DFT results

At the DFT-PBE level, Li2RhF6 [P42/mnm] shows a largest atomic moment of 0.53 μB, a magnetisation of 0.11 T, a size of the spin polarisation at Fermi level of 100 % and a lead of parallel spins over the best other order of 4 meV per magnetic atom.

At the DFT-r2SCAN level, VW4C5 [R-3m] shows a largest atomic moment of 0.63 μB, a magnetisation of 0.00 T, a size of the spin polarisation at Fermi level of 0.0 % and a lead of parallel spins over the best other order of -1 meV per magnetic atom.

According to DFT-PBE, MnF [Pnma] has a largest atomic moment of 3.60 μB, a magnetisation of 0.00 T and a lead of parallel spins over the best other order of -278 meV per magnetic atom.

According to DFT-r2SCAN, Cr3Zn2C [P-3m1] has a largest atomic moment of 3.40 μB, a magnetisation of 0.00 T, a size of the spin polarisation at Fermi level of 0.0 % and a lead of parallel spins over the best other order of -197 meV per magnetic atom.

According to DFT-r2SCAN, PbMoF5 [Amm2] has a largest atomic moment of 1.20 μB, a magnetisation of 0.00 T and a lead of parallel spins over the best other order of -300 meV per magnetic atom.

In experiments on MnO2 (P42/mnm), the ordered moment is 2.34 μB (for Mn). According to r2SCAN+U+rVV10, β-MnO2 [P42/mnm] has a largest atomic moment of 2.51 μB, a magnetisation of 0.00 T and a lead of parallel spins over the best other order of -33 meV per magnetic atom.

At the DFT-r2SCAN level, LiCo2Se2 [I4/mmm] shows a largest atomic moment of 2.17 μB, a magnetisation of 0.00 T, a size of the spin polarisation at Fermi level of 0.0 % and a lead of parallel spins over the best other order of -14 meV per magnetic atom.

At the DFT-PBE level, Cs2BaEuI6 [R3] shows a largest atomic moment of 6.92 μB, a magnetisation of 0.14 T and a lead of parallel spins over the best other order of 0.0 meV per magnetic atom.

At the r2SCAN+U+rVV10 level, LiCr3O8 [Pnnm] shows a largest atomic moment of 2.34 μB, a magnetisation of 0.00 T and a lead of parallel spins over the best other order of -12 meV per magnetic atom.

At the DFT-r2SCAN level, Sr2VReO6 [I4/mmm] shows a largest atomic moment of 1.13 μB, a magnetisation of 0.00 T and a size of the spin polarisation at Fermi level of 0.0 %.

At the r2SCAN+U level, Be2MoF6 [Amm2] shows a largest atomic moment of 2.18 μB, a magnetisation of 0.00 T and a lead of parallel spins over the best other order of -13 meV per magnetic atom.

At the DFT-HSE06 level, LiPdF3 [R3c] shows a largest atomic moment of 1.44 μB, a magnetisation of 0.00 T and a lead of parallel spins over the best other order of -60 meV per magnetic atom.

At the DFT-r2SCAN level, UFe2Si2 [I4/mmm] shows a largest atomic moment of 2.53 μB, a magnetisation of 0.32 T, a size of the spin polarisation at Fermi level of 21 % and a lead of parallel spins over the best other order of -5 meV per magnetic atom.

According to r2SCAN+U, Li4NiFeO6 [C2] has a largest atomic moment of 1.83 μB, a magnetisation of 0.00 T and a lead of parallel spins over the best other order of -0.6 meV per magnetic atom.

At the DFT-r2SCAN level, SrEuZr2O6 [Imm2] shows a largest atomic moment of 6.70 μB, a magnetisation of 0.59 T and a lead of parallel spins over the best other order of 2 meV per magnetic atom.

According to DFT-r2SCAN, RbO4 [I-42m] (remark: the magnetic order is undecided) has a largest atomic moment of 0.22 μB, a magnetisation of 0.11 T, a size of the spin polarisation at Fermi level of 100 % and a lead of parallel spins over the best other order of 0.0 meV per magnetic atom.

According to DFT-PBE, CuBe2Cr3O12 [C2] has a largest atomic moment of 0.54 μB, a magnetisation of 0.04 T, a size of the spin polarisation at Fermi level of 100 % and a lead of parallel spins over the best other order of 0.0 meV per magnetic atom.

At the PBE+U level, LiNi2MnO4 [P1] shows a largest atomic moment of 3.52 μB, a magnetisation of 0.61 T and a lead of parallel spins over the best other order of -32 meV per magnetic atom.

At the DFT-r2SCAN level, Mn2FeSn3 [Cmmm] shows a largest atomic moment of 3.32 μB, a magnetisation of 0.00 T, a size of the spin polarisation at Fermi level of 0.0 % and a lead of parallel spins over the best other order of -8 meV per magnetic atom.

According to r2SCAN+U+rVV10, Tl3MoCl5 [Aem2] has a largest atomic moment of 2.63 μB, a magnetisation of 0.00 T and a lead of parallel spins over the best other order of -164.7 meV per magnetic atom.

According to r2SCAN+U, Na2CoTeO6 [R3] has a largest atomic moment of 0.97 μB, a magnetisation of 0.00 T and a lead of parallel spins over the best other order of -1 meV per magnetic atom.

At the r2SCAN+U level, LiWF4 [P2/c] shows a largest atomic moment of 1.44 μB and a magnetisation of 0.00 T.

At the r2SCAN+U level, LiFeF3 [Fddd] shows a largest atomic moment of 3.44 μB, a magnetisation of 0.00 T and a lead of parallel spins over the best other order of -1.1 meV per magnetic atom.

According to r2SCAN+rVV10, Cs2CuHg2O4 [P2/m] has a largest atomic moment of 0.59 μB, a magnetisation of 0.00 T and a lead of parallel spins over the best other order of -26.4 meV per magnetic atom.

Experimentally, NiCr2O4 (Fddd) has an ordered moment of 1.83 μB (for Ni, 2 K, neutron powder diffraction). Experimentally, NiCr2O4 (spinel, Fd-3m) has a saturation moment per atom of 0.0471 μB (4 K). At the DFT-r2SCAN level, NiCr2O4 [C2/m] shows a largest atomic moment of 2.39 μB and a magnetisation of 0.16 T.

At the r2SCAN+U level, Pb2FeVO6 [P4mm] shows a largest atomic moment of 3.76 μB, a magnetisation of 0.00 T, a size of the spin polarisation at Fermi level of 0.0 % and a lead of parallel spins over the best other order of -154 meV per magnetic atom.

At the DFT-r2SCAN level, MnFe3O8 [C2/m] shows a largest atomic moment of 3.71 μB, a magnetisation of 0.00 T, a size of the spin polarisation at Fermi level of 0.0 % and a lead of parallel spins over the best other order of -75 meV per magnetic atom.

According to DFT-r2SCAN, Zn2Ni3OsO8 [R-3m] (remark: the magnetic order is undecided) has a largest atomic moment of 1.42 μB, a magnetisation of 0.00 T, a size of the spin polarisation at Fermi level of 0.0 % and a lead of parallel spins over the best other order of -17 meV per magnetic atom.

According to DFT-r2SCAN, Cr2VS3 [P63/mcm] has a largest atomic moment of 3.40 μB, a magnetisation of 0.00 T, a size of the spin polarisation at Fermi level of 0.0 % and a lead of parallel spins over the best other order of -157 meV per magnetic atom.

According to DFT-PBE, EuCl2 [Pnma] has a largest atomic moment of 6.87 μB, a magnetisation of 1.04 T and a lead of parallel spins over the best other order of 1 meV per magnetic atom.

Experimentally, MnPSe3 (R-3) has an ordered moment of 4.67 μB (for Mn, give or take 0.15, at 15 K, by neutron total scattering, on a powder). According to r2SCAN+rVV10, MnPSe3 [R-3] has a largest atomic moment of 4.39 μB, a magnetisation of 0.00 T and a lead of parallel spins over the best other order of -45 meV per magnetic atom.

According to DFT-PBE, EuTmCuTe3 [Cmcm] (remark: 4f moments left out) has a largest atomic moment of 6.89 μB, a magnetisation of 0.47 T and a lead of parallel spins over the best other order of 1 meV per magnetic atom.